We ran DD-RSH-CAM on a Cd substitutional on Zn (site 4 of 4) in rhombohedral SSe$_5$Zn$_6$ (R3, #146) (sublattice concentration 1/24) and found that its computed widest gap near the Fermi level is 3.115 eV and its computed gap between filled and empty levels is 3.115 eV.

When a Pt substitutional on Si in monoclinic S$_2$Si (P2$_1$/c, #14) (sublattice concentration 1/12) is calculated with HSE06+D3(BJ) (remark: doubtful), the computed widest gap near the Fermi level is 1.689 eV.

When cinnabar-type HgSe (P3221) is calculated with HSE06, the computed widest gap near the Fermi level is 1.225 eV and the computed gap between filled and empty levels is 1.225 eV. Experimentally, HgSe (F-43m) has a band gap of 0.0 eV (zero-gap material).

We ran HSE06 on LaLuSc2O6 (Imm2) and found that its computed widest gap near the Fermi level is 5.518 eV and its computed gap between filled and empty levels is 5.518 eV.

We ran HSE06 on a Pt substitutional on Mo (site 1 of 2) in α-MoNiO$_4$ (C2/m, #12) (sublattice concentration 1/4) and found that its computed widest gap near the Fermi level is 1.209 eV, its computed gap between filled and empty levels is 0.721 eV, its net spin moment of the cell is 8 μB and its largest spin moment on one atom is 1.708 μB. When undoped MoNiO4 (monoclinic alpha-MoNiO4, C2/m) is measured, the band gap is 2.35 eV (powder, UV-Vis absorption).

When tetragonal B$_2$C$_2$Ca (I4/mcm, #140) is calculated with LDA, the computed widest gap near the Fermi level is 0.400 eV and the computed gap between filled and empty levels is 0.400 eV.

We ran LDA on a Ga substitutional on Sn in orthorhombic AsMgPSn (I2$_1$2$_1$2$_1$, #24) (sublattice concentration 1/8) and found that its computed widest gap near the Fermi level is 0.851 eV and its computed gap between filled and empty levels is 0.000 eV.

We ran r2SCAN on a Ge substitutional on P in monoclinic InNaP (C2/m, #12) (sublattice concentration 1/12) and found that its computed widest gap near the Fermi level is 0.549 eV and its computed gap between filled and empty levels is 0.000 eV.

We ran DD-PBE0 on neutral Zn on the Cd site in monoclinic Cd$_2$SSe$_4$Zn$_3$ (C2, #5) (40 atoms per supercell) and found that its computed widest gap near the Fermi level is 2.122 eV and its computed gap between filled and empty levels is 2.122 eV.

When a Sn substitutional on Mg in MgO$_3$Si post-perovskite (sublattice concentration 1/6) is calculated with revPBE0, the computed widest gap near the Fermi level is 4.317 eV and the computed gap between filled and empty levels is 4.317 eV. Experimentally, undoped MgO3Si (enstatite, Pbca) has a band gap of 8.8 eV (300 K, normal-incidence specular reflectance).

When a Mg substitutional on vanadium in palmierite-type Ba$_3$O$_8$V$_2$ (sublattice concentration 1/4) is calculated with PBE0-1/3 (remark: doubtful), the computed widest gap near the Fermi level is 3.356 eV. Experimentally, undoped Ba3O8V2 (R-3m) has a band gap of 3.57 eV (powder, UV-vis diffuse reflectance).

When a neutral N vacancy (next to 1 Al, 2 Ga and 1 Sc) in Sc2GaAlN4 (Pm) (32-atom cell) is calculated with r2SCAN+D3(BJ), the computed widest gap near the Fermi level is 1.325 eV and the computed gap between filled and empty levels is 0.059 eV.

We ran GW (G0W0 from r2SCAN) on a Mo substitutional on Ga in chalcopyrite AgGaS$_2$ (I$\bar{4}$2d, #122) (sublattice concentration 1/10) (remark: doubtful) and found that its computed widest gap near the Fermi level is 1.153 eV. Measurements on undoped AgGaS2 (I-42d) find a band gap of 2.56 eV.

We ran HSE06 on Li substituting for Zn (site 4 of 4) in Be2Zn4SeTe5 (Cm) (1 in 12) and found that its computed widest gap near the Fermi level is 2.137 eV and its computed gap between filled and empty levels is 0.000 eV.

When a Cu substitutional on Zn in cubic Mg$_3$O$_4$Zn (P$\bar{4}$3m, #215) (sublattice concentration 1/4) is calculated with r2SCAN, the computed widest gap near the Fermi level is 2.152 eV and the computed gap between filled and empty levels is 0.000 eV.

When YSc2In3Se6 (C2/m) is calculated with HSE06, the computed widest gap near the Fermi level is 0.782 eV and the computed gap between filled and empty levels is 0.782 eV.

When an ultrathin sheet of GaInTe$_2$ is calculated with HISS, the computed widest gap near the Fermi level is 2.305 eV and the computed gap between filled and empty levels is 2.305 eV.

We ran LDA (VWN) on a Cs substitutional on K in cubic KO$_3$Ta (25% Cs-doped) and found that its computed widest gap near the Fermi level is 2.013 eV and its computed gap between filled and empty levels is 2.013 eV. In experiments on undoped KO3Ta (perovskite, Pm-3m), the band gap is 3.6 eV.

When a Mg substitutional on Bi in hexagonal Bi$_2$Ge$_3$O$_9$ (P6$_3$/m, #176) (sublattice concentration 1/4) is calculated with HSE06, the computed widest gap near the Fermi level is 4.168 eV, the computed gap between filled and empty levels is 0.363 eV and the largest spin moment on one atom is 0.153 μB.

When a Zn substitutional on Ga in trigonal As$_2$BGa (P3m1, #156) (sublattice concentration 1/9) is calculated with r2SCAN+D4 (remark: doubtful: the k-points may have missed a band edge, or a crossing of bands), the computed widest gap near the Fermi level is 0.425 eV.

We ran DD-r2SCANH on orthorhombic FeK$_2$NaO$_3$ (Cmme, #67) and found that its computed widest gap near the Fermi level is 4.905 eV, its computed gap between filled and empty levels is 4.905 eV and its largest spin moment on one atom is 3.930 μB.

When neutral Hg on the Se site (next to 3 Cd and 1 Hg) in triclinic Cd$_2$Hg$_2$PbSe$_5$ (P1, #1) (30 atoms per supercell) is calculated with HSE12s, the computed widest gap near the Fermi level is 1.335 eV and the computed gap between filled and empty levels is 1.335 eV.

When Cd substituting for Zn in ilmenite-type ZnSiO3 (R-3) (1 in 8) is calculated with HSE06, the computed widest gap near the Fermi level is 5.630 eV and the computed gap between filled and empty levels is 5.630 eV.

When Ba on the Ac site (BaAc) in Na2AcBiSe4 (P2/m) (1 of 4 replaced) is calculated with HSE06, the computed widest gap near the Fermi level is 1.921 eV and the computed gap between filled and empty levels is 0.000 eV.

When a La substitutional on Sc (site 2 of 2) in rhombohedral O$_3$ScY (R3, #146) (sublattice concentration 1/8) is calculated with HSE06, the computed widest gap near the Fermi level is 5.992 eV and the computed gap between filled and empty levels is 5.992 eV. Measurements on O3ScY (amorphous) find a band gap of 6.0 eV (film).

When Mg substituting for Sr (8-fold site) in Sr3WO6 (P21/c) (16.7% Mg) is calculated with evGW@r2SCAN, the computed widest gap near the Fermi level is 5.615 eV and the computed gap between filled and empty levels is 5.615 eV.

When a P substitutional on S (site 5 of 7) in monoclinic Mo$_2$S$_7$Se$_3$W$_3$ (Cm, #8) (sublattice concentration 1/14) is calculated with rVV10, the computed widest gap near the Fermi level is 0.673 eV and the computed gap between filled and empty levels is 0.000 eV.

When tetragonal CuInSiTe$_4$ (I$\bar{4}$, #82) is calculated with HSE06, the computed widest gap near the Fermi level is 1.838 eV and the computed gap between filled and empty levels is 1.838 eV.

We ran DD-r2SCANH on a neutral Zn-on-Ba antisite in Ba2ZnUO6 (Fm-3m) (30-atom cell) and found that its computed widest gap near the Fermi level is 4.059 eV and its computed gap between filled and empty levels is 4.059 eV.

When a neutral Ga vacancy (next to 1 As and 3 P) in In2GaP2As (Pm) (24-atom cell) is calculated with LDA, the computed widest gap near the Fermi level is 0.216 eV and the computed gap between filled and empty levels is 0.000 eV.

We ran HSE06 on NiVO4 (Imma) and found that its computed widest gap near the Fermi level is 1.782 eV, its computed gap between filled and empty levels is 1.782 eV and its largest spin moment on one atom is 0.931 μB.

We ran DD-RSH-CAM on Au substituting for Zr in monoclinic ZrO2 (P21/c) (1 in 8) and found that its computed widest gap near the Fermi level is 3.413 eV, its computed gap between filled and empty levels is 3.413 eV, its net spin moment of the cell is 1 μB and its largest spin moment on one atom is 0.493 μB. Experimentally, undoped ZrO2 (monoclinic, P21/c) has a band gap of 5.83 eV (direct).